Crystal & Symmetry & System & Method & Remark & Result & experiment \\
\hline
NbScLi₄N₄ & P2/m, no. 10 & -3% [100] uniaxial strain & PBEsol & - & calculated direct gap E_g,dir 1.070 eV & - \\
Nb₂ZrHf₂N₅ & Immm, no. 71 & +1.5% biaxial strain parallel to (001) & PBEsol & - & cell parameter a 3.196 Å; b-axis length 4.519 Å; cell length c 15.62 Å; density ρ 10.36 g/cm^3; nearest-neighbor distance averaged over all atoms 2.222 Å; shortest bond length from N to its first coordination sphere 2.200 Å & - \\
NiIr₂CoSi₄ & Pm, no. 6 & under 4 GPa pressure & LDA & - & calculated bandgap energy 0.00 eV & - \\
portlandite (CaH₂O₂) & - & - & r2SCAN+rVV10 & - & CBM effective mass 0.48 m0 & - \\
PtReSb & F-43m, no. 216 & - & AM05 & - & wavenumber of the lowest-lying optical phonon at the Brillouin zone centre (negative if imaginary) 106.6 cm-1 & - \\
FeSi-type osmium monosilicide & - & - & PBEsol & - & wavenumber of the lowest-lying optical phonon at the Brillouin zone centre (negative if imaginary) 119.6 cm-1 & - \\
Fe₁₁LiO₁₇ & Cm, no. 8 & - & PBE+U & - & enthalpy of formation -1.70 eV/atom & - \\
tetragonal zirconium oxysulfide & - & -2% [110] uniaxial strain & PBEsol & - & wavenumber of the lowest-lying optical phonon at the Brillouin zone centre (negative if imaginary) 168.8 cm-1 & - \\
TaScLa₂O₇ & Cmmm, no. 65 & - & PBE & - & density ρ 6.389 g/cm^3; nearest-neighbor distance averaged over all atoms 2.151 Å; cell parameter a 7.505 Å; b-axis length 10.98 Å; cell length c 3.885 Å; mean bond length between the Sc site and its 8 nearest neighbours 2.482 Å & - \\
ordered AlAs₀.₅P₀.₅ & P3m1, no. 156 & -1.5% biaxial strain parallel to (10-10) & PBE & - & static k value 10.9 & - \\
TiSiO4 & C2 & - & r2SCAN & - & mean atomic volume 17.5 A^3/atom & - \\
SnPbMg₂Li₄ & R-3m, no. 166 & +3% [0001] uniaxial strain & MACE-MPA-0 (machine-learned potential) & - & strain energy 3.533 meV/atom; longitudinal stress in uniaxial tension (+) or compression (−) 1.877 GPa & - \\
NaFeO₂ (sodium ferrite) & C2/m, no. 12 & (100) biaxial strain, ε_∥ = +1%, ε_⊥ = 0 & SCAN & - & net magnetization 0.00 μB/atom & unstrained NaFeO2 (R-3m): saturation moment per atom 1.25 μB (in a saturating field, pulsed-field magnetization to 25 T) \\
LaYSe3 & P3m1 & - & LDA & - & mean atomic volume 26.5 A^3/atom & - \\
ordered Sn₀.₁₂₅Si₀.₃₇₅Ge₀.₅ & P-43m, no. 215 & - & PBEsol & - & enthalpy of formation 0.06 eV/atom & - \\
Zn2SnGeO6 & R3 & +0.75% biaxial strain in the (0001) plane & MACE-MPA-0 (machine-learned potential) & - & mean atomic volume 11.2 A^3/atom & - \\
SnPbH₈ & Amm2, no. 38 & - & rev-vdW-DF2 & - & DOS near E_F (about ±0.2 eV) 0.154 states/eV per atom & - \\
ordered Ge₀.₅Si₀.₅O₂ & Cmmm, no. 65 & - & PBEsol & - & density ρ 5.286 g/cm^3; nearest-neighbor distance averaged over all atoms 1.809 Å; cell parameter a 6.063 Å; b-axis length 6.130 Å; cell length c 2.785 Å; mean bond length between the Ge site and its 6 nearest neighbours 1.881 Å & - \\
YN & P-6m2 & - & LDA (VWN) & doubtful: it includes the strain energy of another functional's geometry & ΔE relative to the B1 phase 472.7 meV/atom & - \\
CrNbS2Se2 & P2/m & +2.4% uniaxial strain along [010] & LDA & - & net magnetization 0.39 μB/atom & - \\
SrSn2O3 & P21/m & - & PBE & - & enthalpy of formation -1.74 eV/atom & - \\
layered LiCoO2 & R-3m & +4.5% uniaxial strain along [0001] & SevenNet-0 (machine-learned potential) & - & mean atomic volume 8.4 A^3/atom & unstrained LiCoO2 (R-3m): volume 8.06 Å³/atom (diffraction) \\
ScInO3 & P63/mmc & - & LDA & - & calculated bandgap energy 1.85 eV & - \\
SrNi2As2 & I4/mmm & on the lattice of SrCr2As2 & PBEsol & - & DOS near E_F (about ±0.2 eV) 0.884 states/eV per atom & - \\
PbSiC₂ & P3m1, no. 156 & -1.5% biaxial strain parallel to (10-10) & r2SCAN+rVV10 & without LO-TO splitting & maximum zone-center phonon frequency (no LO-TO splitting) 843 cm-1 & - \\
DyYNi4Si4 & P4/mmm & - & PBE & - & cell parameter a 3.949 Å; cell length c 9.573 Å & - \\
SnCr₃O₈ & C2/m, no. 12 & under 3 GPa pressure & MACE-MPA-0 (machine-learned potential) & - & mean atomic volume 10.5 A^3/atom & - \\
ordered Hf₀.₅Zr₀.₅O₂ & Pmmn, no. 59 & +1.6% [100] uniaxial strain & PBEsol & - & cell parameter a 3.626 Å; b-axis length 3.536 Å; cell length c 10.30 Å; density ρ 8.395 g/cm^3; nearest-neighbor distance averaged over all atoms 2.067 Å; shortest bond length from Zr to its first coordination sphere 2.064 Å & - \\
CuNiWTi & P4mm, no. 99 & - & PET-OMat-S (machine-learned potential) & - & wavenumber of the lowest-lying optical phonon at the Brillouin zone centre (negative if imaginary) 144.4 cm-1 & - \\
ordered Sc₀.₅Ga₀.₅N & P4/mmm, no. 123 & - & MACE-MPA-0 (machine-learned potential) & - & elastic stiffness coefficient c44 120.2 GPa & - \\
CuGaO₂ (copper gallium oxide) & Cmmm, no. 65 & Cmmm starting geometry, form 1 & PBE & - & enthalpy of formation -1.11 eV/atom & - \\
α-Sn & Fd-3m & - & LDA & - & Poisson's ratio (Voigt–Reuss–Hill average) 0.247; H_V (empirical estimate) 4.185 GPa; v_L (polycrystal) 3.717 km/s; transverse wave speed c_T in a polycrystalline solid 2.153 km/s; Debye temperature from elastic constants 221.9 K & Debye temperature 210 K (gray, calorimetric, low-temperature limit); Sn (I41/amd): Poisson's ratio 0.34 (298 K), longitudinal speed of sound 3380 m/s (293 K), transverse speed of sound 1.67 km/s (293 K, isotropic solid); Sn (body-centred tetragonal, I41/amd): Knoop hardness 7 kgf/mm² \\